{"compound": "Li2InGaSe4", "space_group": "I-4", "system": "at 6 GPa", "method": "r²SCAN", "volume [Å³ per atom]": 21.9}
{"compound": "As₂GaIn", "space_group": "R-3m, no. 166", "method": "LDA", "volume [Å³ per atom]": 20.2}
{"compound": "IrPt₃Rh₄", "space_group": "R-3m, no. 166", "system": "external pressure of 4.5 GPa", "method": "mBEEF", "volume [Å³ per atom]": 13.7}
{"compound": "Al₂F₆Pd", "space_group": "Fm-3m, no. 225", "method": "SevenNet-l3i5 (machine-learned potential)", "volume [Å³ per atom]": 12.4}
{"compound": "MgNbTi₂", "space_group": "P4/mmm, no. 123", "method": "r²SCAN", "volume [Å³ per atom]": 18.6}
{"compound": "GaH₁₂NSn₃", "space_group": "R3m, no. 160", "method": "vdW-DF2", "volume [Å³ per atom]": 16.1}
{"compound": "ReS₅TeW₂", "space_group": "Cm, no. 8", "method": "rVV10", "volume [Å³ per atom]": 20.0}
{"compound": "AsGa₆NP₄", "space_group": "R3, no. 146", "method": "GFN1-xTB (tight binding)", "volume [Å³ per atom]": 21.0}
{"compound": "InY₃Zn₂", "space_group": "P4/mmm, no. 123", "method": "r2SCAN+SOC", "volume [Å³ per atom]": 23.9}
{"compound": "LaPt₃Rh₂", "space_group": "Cmmm, no. 65", "method": "r2SCAN+SOC", "volume [Å³ per atom]": 18.1}
{"compound": "AgNi₅", "space_group": "Cmmm, no. 65", "method": "EAM (force field)", "volume [Å³ per atom]": 12.1}
{"compound": "OsSi4P4", "space_group": "P1", "system": "-1.5% uniaxial strain along [010]", "method": "PBEsol", "volume [Å³ per atom]": 16.5}
{"compound": "BeBi₂Cs₄", "space_group": "R-3m, no. 166", "method": "r²SCAN", "volume [Å³ per atom]": 53.2}
{"compound": "CaO₂Sr", "space_group": "R-3m, no. 166", "system": "-1.5% isotropic strain within the (11-20) plane", "method": "PET-OMat-S (machine-learned potential)", "volume [Å³ per atom]": 15.5}
{"compound": "BaSiZn", "space_group": "P-6m2, no. 187", "method": "PBEsol", "volume [Å³ per atom]": 25.7, "experimental value": "BaSiZn (P63/mmc): volume = 26.90 Å³/atom (diffraction)"}
{"compound": "C₅NbSi₃Ti", "space_group": "P3m1, no. 156", "method": "r²SCAN", "volume [Å³ per atom]": 11.7}
{"compound": "CoP₂RuSc", "space_group": "I-4m2, no. 119", "method": "PET-OMat-S (machine-learned potential)", "volume [Å³ per atom]": 13.9}
{"compound": "AlGaSc", "space_group": "P4/nmm, no. 129", "method": "PBEsol", "volume [Å³ per atom]": 17.9}
{"compound": "Zn6HgS6Se", "space_group": "R3m", "method": "r2SCAN+rVV10", "volume [Å³ per atom]": 20.6}
{"compound": "CGe₉", "space_group": "R3m, no. 160", "method": "r²SCAN", "volume [Å³ per atom]": 20.7}
{"compound": "O", "space_group": "C2/m, no. 12", "method": "r2SCAN+D3(BJ)", "remark": "doubtful", "volume [Å³ per atom]": 11.6}
{"compound": "GeBiTe3", "space_group": "P-31m", "method": "LDA", "volume [Å³ per atom]": 31.7}
{"compound": "CaIr₆LaTi₄", "space_group": "I4/mmm, no. 139", "method": "HSE06", "volume [Å³ per atom]": 16.7}
{"compound": "Ga₂MgTe₄", "space_group": "I-4, no. 82", "method": "r²SCAN", "volume [Å³ per atom]": 32.7}